Benchmark for Li (Im-3m)

### Bulk modulus
| source | value | notes |
|---|---|---|
| PET-OMAD, Reuss's bound at 300 K, on a structure that the potential relaxed and DFT didn't | 11.9 GPa | calculated |
| DFT-LDA | 15.27 GPa | calculated |
| PBEsol, Reuss's bound at 300 K, on the crystal relaxed again in that | 12.1 GPa | calculated |
| PET-MAD-S 1.6 (machine-learned potential) | 11.82 GPa | calculated |
| r2SCAN meta-GGA | 13.13 GPa | calculated |
| MACE-MPA-0 (machine-learned potential) | 17.06 GPa | calculated |
| PET-MAD, Reuss's bound at 300 K, on a structure that the potential relaxed and DFT didn't | 10.7 GPa | calculated |
| AM05 | 13.1 GPa | calculated |
| BLYP | 13.8 GPa | calculated |
| PBEsol+SOC | 13.57 GPa | calculated |
| vdW-DF-cx | 13 GPa | calculated |
| DFT (PBE) | 14.02 GPa | calculated |
| SevenNet-0 (machine-learned potential) | 17.67 GPa | calculated |
| DFT (PBEsol) | 13.59 GPa | calculated |
| measured | 12 GPa | 298 K |
| measured | 11.556 GPa | isothermal, piston-cylinder compression |
| measured | 11.1 GPa | polycrystal, 295 K, ultrasonic pulse-echo |

### Transverse speed of sound
| source | value | notes |
|---|---|---|
| r2SCAN meta-GGA | 2.88 km/s | calculated |
| measured | 2.3 km/s | polycrystal, 295 K, ultrasonic pulse-echo |
| measured | 2.706 km/s | cubic, 0 K |
| measured | 2820 m/s, or 2.82 km/s | at 12 MHz |
| measured | 2.8 km/s | - |

### Resistivity at 300 K
| source | value | notes |
|---|---|---|
| DFT (PBEsol) | 11.09 μΩ cm | calculated |
| r2SCAN meta-GGA | 9.891 μΩ cm | calculated |
| measured | 8.55 μΩ cm | 273 K, conductivity |

### Density
| source | value | notes |
|---|---|---|
| DFT (PBE) | 0.567 g/cm³ | calculated |
| r2SCAN meta-GGA | 0.55 g/cm³ | calculated |
| DFT (PBEsol) | 0.57 g/cm³ | calculated |
| measured | 0.534 g/cm³ | specific gravity |
| measured | 0.53 g/cm³ | bcc, 298 K |
| measured | 0.5326 g/cm³ | single crystal, 298 K |

### Longitudinal speed of sound
| source | value | notes |
|---|---|---|
| r2SCAN meta-GGA | 5.9 km/s | calculated |
| measured | 5.27 km/s | polycrystal, 295 K, ultrasonic pulse-echo |
| measured | 6030 m/s, or 6.03 km/s | - |
| measured | 6000 m/s, or 6 km/s | - |

### C44
| source | value | notes |
|---|---|---|
| PET-OMat-S (machine-learned potential) | 9.79 GPa | calculated |
| rev-vdW-DF2 | 11.58 GPa | calculated |
| vdW-DF-cx | 10.5 GPa | calculated |
| DFT (PBEsol) | 10.84 GPa | calculated |
| r2SCAN meta-GGA | 10.72 GPa | calculated |
| BLYP | 11.2 GPa | calculated |
| SevenNet-0 (machine-learned potential) | 9.58 GPa | calculated |
| r2SCAN+rVV10 | 11.1 GPa | calculated |
| PBEsol+D3(BJ) | 11.89 GPa | calculated |
| BEEF-vdW | 12 GPa | calculated |
| DFT-LDA | 11.51 GPa | calculated |
| DFT (PBE) | 11.3 GPa | calculated |
| r2SCAN+D4 | 11.1 GPa | calculated |
| PET-OMAD-S (machine-learned potential) | 9.83 GPa | calculated |
| measured | 8.8 GPa | A2, single crystal, 298 K, adiabatic |